| Crystal | Space group | Functional | Volume [Å³ per atom] | experiment |
|---|---|---|---|---|
| Ti3NbC4 | Cmmm | r2SCAN | 10.4 | - |
| K4BaNb5O15 | C2/m | r2SCAN | 13.0 | - |
| Li3AlF6 | Pna21 | r2SCAN | 9.4 | - |
| Sr4IrO6 | R-3c | r2SCAN | 14.8 | volume = 14.79 Å³/atom (diffraction) |
| AlGeO3 | P-31m | r2SCAN | 11.7 | - |
| CdIn2GeN4 | I-42m | r2SCAN | 14.3 | - |
| Mn5Ge3 | P63/mcm | r2SCAN | 14.0 | - |
| Sr4V4O11 | C2/c | HSE06 | 12.3 | - |
| Ti2PdC | P6_3/mmc | r2SCAN | 13.1 | - |
| ordered In0.5Ga0.5Se0.5S0.5 | P-3m1 | HSE06 | 28.3 | - |
| YSbS4 | P-1 | r2SCAN+rVV10 | 26.0 | - |
| cristobalite-type BPO4 | - | r2SCAN+rVV10 | 10.3 | volume = 10.38 Å³/atom (diffraction) |
| alpha-NaMnO2 | C2/m | r2SCAN+U+rVV10 | 10.6 | volume = 10.70 Å³/atom (diffraction) |
| V2WO6 | P42/mnm | r2SCAN | 10.5 | volume = 10.54 Å³/atom (diffraction) |
| half-Heusler MnPtSn | F-43m | r2SCAN | 19.9 | volume = 20.47 Å³/atom (diffraction) |
| Fe3Ir13 | Im-3m | r2SCAN | 13.9 | - |
| CaZn2P2 | P-3m1 | LAK | 19.6 | volume = 19.31 Å³/atom (diffraction) |
| ScPtGa | Pnma | r2SCAN | 17.3 | - |
| Li3Ba3Cu4N4 | Immm | r2SCAN | 18.9 | - |
| NiPdSi2 | Pmc2_1 | r2SCAN | 13.4 | - |
| MoC | F-43m | r2SCAN | 12.8 | - |
| V6Mo5Rh | Immm | r2SCAN | 14.1 | - |
| Mn2FeB2 | P4/mbm | r2SCAN | 8.9 | - |
| CdAlSbTe | R3m | r2SCAN+rVV10 | 32.5 | - |